DFT results

optB86b-vdW run on ReAsF (P-6m2), at 1 GPa finished: volume = 14.7 Å³ per atom
PET-OMat-S (machine-learned potential) run on wurtzite cadmium(II) telluride (P6_3mc), started as wurtzite finished: volume = 36.4 Å³ per atom; vs experiment: CdTe (F-43m): volume 34.01 Å³/atom (diffraction)
DFT (r2SCAN) run on Zn2MgSeTe2 (Cm) finished: volume = 28.1 Å³ per atom
PBE+D3(BJ) run on Al2SeS (R3m), at 1.5 GPa finished: volume = 21.9 Å³ per atom
DFT (PBEsol) run on Sr3Rh2S7 (I4/mmm) finished: volume = 20.6 Å³ per atom
MACE-MPA-0 (machine-learned potential) run on AlGaCu2O4 (P-3m1), +2% biaxial strain in the (0001) plane finished: volume = 11.2 Å³ per atom
DFT (PBE) run on Er2SmFe2In4 (P-1) finished: volume = 22.3 Å³ per atom
DFT (PBE) run on Co4BaP12 (Im-3) finished: volume = 14.4 Å³ per atom
DFT (PBE) run on defect pyrochlore W2CsO6 finished: volume = 15.7 Å³ per atom
DFT (PBE) run on ordered In0.5Al0.5N (R3m), +1.6% uniaxial strain along [0001] finished: volume = 13.4 Å³ per atom
PET-OMat-S (machine-learned potential) run on MoReO6 (P4/mmm), +0.8% biaxial strain in the (001) plane finished: volume = 14.0 Å³ per atom
PBE+D3(BJ) run on Re2SSe3 (P-3m1) finished: volume = 18.3 Å³ per atom